Computed values

optB88-vdW run on SrB4O7 [#31] finished: lattice constant a = 10.755 Å, lattice constant b = 4.447 Å, lattice constant c = 4.259 Å [experiment: a = 10.706, b = 4.431, c = 4.237 Å (diffraction, on the paper's own axes)]
PBE0 run on OsO2 [P42/mnm] finished: lattice constant a = 4.502 Å, lattice constant c = 3.173 Å [experiment: a = 4.51, c = 3.19 Å (tetragonal)]